Calculated properties

r2SCAN+SOC predicts that ScMg [Pm-3m] (in the ScAg lattice) has a density of states within about 0.2 eV of the Fermi energy of 1.014 states/eV per atom and an avg. Fermi velocity v_F of 3.718 10⁵ m/s.
PBEsol predicts that PbHg3SeTe3 [P4/mmm] has a ρ of 9.536 g/cm3, a mean nearest-neighbour distance of 2.970 Å, a lattice parameter a of 6.103 Å, a length of lattice vector c of 5.941 Å and a mean Pb-site bond distance (CN = 6) of 3.024 Å.
LDA predicts that MoGeSi [Cmcm] (+1% biaxial strain parallel to (010)) (remark: doubtful) has a density of states within about 0.2 eV of the Fermi energy of 0.147 states/eV per atom.
SevenNet-l3i5 (machine-learned potential) gives NbMn2Al [Fm-3m] a formation energy from the elements of -0.29 eV/atom.
PBEsol gives Nb2TiMoO8 [Cm] (remark: not the ground state) a ρ of 5.032 g/cm3, a mean nearest-neighbour distance of 1.913 Å, a lattice parameter a of 12.09 Å, a cell length b of 4.007 Å, a length of lattice vector c of 6.528 Å and a conventional unit-cell parameter β of 107.2 degrees.
r²SCAN predicts that PtSi [Fm-3m] (at 12 GPa) has a volume of 14.9 Å3/atom. Experiment gives PtSi (Pnma) at ambient pressure a volume of 14.95 Å³/atom (diffraction).
r2SCAN+rVV10 gives GaB2N3 [Fmm2] (remark: doubtful) a lattice parameter a of 6.403 Å.
PBE predicts that Mn6AlGaC2 [Fm-3m] (+1.6% strain applied along the [111] axis) has a lattice parameter a of 7.641 Å, a ρ of 6.707 g/cm3, a mean nearest-neighbour distance of 2.065 Å, a shortest Al–neighbor distance in the first coordination shell of 2.683 Å, a largest Al–ligand distance in the first coordination shell of 2.720 Å and a mean ε_trans of -0.449 %.
r²SCAN gives B2 TiCu [Pm-3m] (remark: doubtful) a density of states within about 0.2 eV of the Fermi energy of 0.519 states/eV per atom and a spin polarization near the Fermi level of -20.05 %.
PBE predicts that Pt2GeSi [P21/m] (-1.5% biaxial strain parallel to (010)) has a density of states within about 0.2 eV of the Fermi energy of 0.266 states/eV per atom, a strain energy per atom of 4.689 meV per atom and an average in-plane normal stress (+ tensile, − compressive) of -3.055 GPa.
PET-OMAD-S (machine-learned potential) predicts that GaAl2BN4 [P3m1] has a formation energy from the elements of -0.99 eV/atom.
MACE-MPA-0 (machine-learned potential) predicts that IrCu5 [R-3m] has a formation energy from the elements of 0.38 eV/atom.